Task: estimate the r2SCAN result for Mg4SSe2Te (space group P-4m2).
Answer: bulk modulus 49 GPa

Task: estimate the LDA result for ordered CGe<sub>0.6</sub>Si<sub>0.4</sub> (space group R3m, rhombohedral).
Answer: calculated band gap 0.00 eV

Task: estimate the PBEsol result for Zr<sub>2</sub>CdN (space group Cmcm, orthorhombic).
Answer: elastic Debye temperature 407.2 K

Task: estimate the HSE06 result for Mo7Ag (space group P4/mmm).
Answer: density of states within about 0.2 eV of the Fermi level 0.662 states/eV per atom

In the lab, SiSbTe3 (R-3) shows a band gap of 0.6 eV (powder, optical absorption edge).
Task: estimate the optPBE-vdW result for SiSbTe3 (space group R-3).
Answer: calculated band gap 0.51 eV

Task: estimate the HSE06+BSE result for GaAl4N5 (space group R3m).
Answer: refractive index at 589 nm with excitons 2.157

Q: What does LDA give for SbTe<sub>2</sub>Se<sub>3</sub> (space group Pm, monoclinic)?
A: The density of states within about 0.4 eV of the Fermi level is 0.453 states/eV per atom and the highest zone-centre vibration of the computed cell is 177.5 cm⁻¹.

Q: What does r2SCAN give for In<sub>2</sub>B<sub>5</sub>N<sub>4</sub>As<sub>3</sub> (space group Cm, monoclinic)?
A: The volume is 13.2 Å³ per atom.